{"compound": "cesium gold iodide (Cs3Au2I)", "space_group": "P4/mmm", "system": "neutral cesium vacancy (next to 4 Au, 6 Cs and 4 I), 24 atoms per supercell", "method": "MS-B86bl", "remark": "doubtful: the cell, or its vacuum, may be too small for this result", "calculated widest DOS gap near the Fermi level E_F [eV]": 0.501}
{"compound": "anatase (O2Ti)", "system": "palladium dopant on a titanium site, Pd doping level: 5.56%", "method": "OFR2", "calculated widest DOS gap near the Fermi level E_F [eV]": 1.796, "calculated HOMO-LUMO gap [eV]": 1.796, "experiment": "undoped O2Ti (anatase, I41/amd): band gap 3.2 eV"}
{"compound": "GePt2SiTi2", "space_group": "R3m", "method": "DFT-LDA", "calculated widest DOS gap near the Fermi level E_F [eV]": 0.862, "calculated HOMO-LUMO gap [eV]": 0.862}
{"compound": "As3PSn2Zn2", "space_group": "C2", "method": "HISS", "calculated widest DOS gap near the Fermi level E_F [eV]": 1.366, "calculated HOMO-LUMO gap [eV]": 1.366}
{"compound": "hexagonal O3W", "space_group": "P6_3/mcm", "system": "neutral tungsten vacancy, 24 atoms per supercell", "method": "HSE06 hybrid DFT", "calculated widest DOS gap near the Fermi level E_F [eV]": 1.644, "calculated HOMO-LUMO gap [eV]": 1.644, "total spin magnetic moment of the cell [μB]": 4, "maximum atom-resolved spin moment [μB]": 0.827, "experiment": "undoped O3W (P21/c): band gap 2.8 eV (approximate)"}
{"compound": "Mg6SiO8", "space_group": "Fm-3m", "system": "neutral O vacancy (6-fold site), 60-atom cell", "method": "r2SCAN+rVV10", "calculated widest DOS gap near the Fermi level E_F [eV]": 3.254, "calculated HOMO-LUMO gap [eV]": 3.254}
{"compound": "Cd3S2Se4Zn3", "space_group": "Cm", "system": "aluminum dopant on a zinc site (site 2 of 3), 1-in-9 replacement", "method": "BEEF-vdW", "calculated widest DOS gap near the Fermi level E_F [eV]": 1.088, "calculated HOMO-LUMO gap [eV]": 0.000}
{"compound": "barium strontium gallium oxide (BaSrGa4O8)", "space_group": "P-31m", "system": "neutral gallium vacancy, 42 atoms per supercell", "method": "PBE0", "calculated widest DOS gap near the Fermi level E_F [eV]": 2.591, "calculated HOMO-LUMO gap [eV]": 1.081, "total spin magnetic moment of the cell [μB]": 3, "maximum atom-resolved spin moment [μB]": 0.741}
{"compound": "ordered Mg0.5Zn0.5O", "space_group": "I-42d", "system": "gallium dopant on a zinc site, doped at 1 in 8, biaxially strained by +0.75% in the (001) plane", "method": "HSE06 hybrid DFT", "calculated widest DOS gap near the Fermi level E_F [eV]": 3.332, "calculated HOMO-LUMO gap [eV]": 0.000, "experiment": "Mg0.5Zn0.5O (alloy): band gap 4.5 eV (film, metastable solid solution)"}
{"compound": "β-GaSe", "space_group": "P6_3/mmc", "method": "GW (G₀W₀@r2SCAN)", "calculated widest DOS gap near the Fermi level E_F [eV]": 2.048, "calculated HOMO-LUMO gap [eV]": 2.048, "experiment": "band gap 2.0 eV"}
{"compound": "pyrochlore Ca2O7Ta2", "system": "platinum dopant on a calcium site, 1-in-8 replacement", "method": "HSE12s", "remark": "doubtful", "calculated widest DOS gap near the Fermi level E_F [eV]": 2.304}
{"compound": "barium lutetium bismuth oxide (Ba2LuBiO6)", "space_group": "C2/m", "method": "r2SCAN+D3(BJ)", "calculated widest DOS gap near the Fermi level E_F [eV]": 2.266, "calculated HOMO-LUMO gap [eV]": 2.266}
{"compound": "ordered GaP0.875As0.125", "space_group": "P3m1", "method": "HLE16", "calculated widest DOS gap near the Fermi level E_F [eV]": 1.739, "calculated HOMO-LUMO gap [eV]": 1.739}
{"compound": "yttrium indium aluminum nitride (Y2In3Al3N8)", "space_group": "P-4", "system": "neutral aluminum vacancy (site 1 of 2), 32 atoms per supercell", "method": "HSE06 hybrid DFT", "calculated widest DOS gap near the Fermi level E_F [eV]": 0.399, "calculated HOMO-LUMO gap [eV]": 0.399, "total spin magnetic moment of the cell [μB]": 3, "maximum atom-resolved spin moment [μB]": 0.660}
{"compound": "radium palladium oxide (RaPdO2)", "space_group": "Cmcm", "system": "phosphorus dopant on an oxygen site, 1-in-16 replacement", "method": "DD-r2SCANH", "calculated widest DOS gap near the Fermi level E_F [eV]": 1.849, "calculated HOMO-LUMO gap [eV]": 1.849, "total spin magnetic moment of the cell [μB]": 1, "maximum atom-resolved spin moment [μB]": 0.411}
{"compound": "Ga7P6As", "space_group": "Cm", "system": "Sb substituting for P (site 1 of 6), 1 in 12", "method": "DFT (PBEsol)", "remark": "doubtful: it relaxed to a cell whose proportions differ from the given one's by over 8%", "calculated widest DOS gap near the Fermi level E_F [eV]": 1.185, "calculated HOMO-LUMO gap [eV]": 1.185}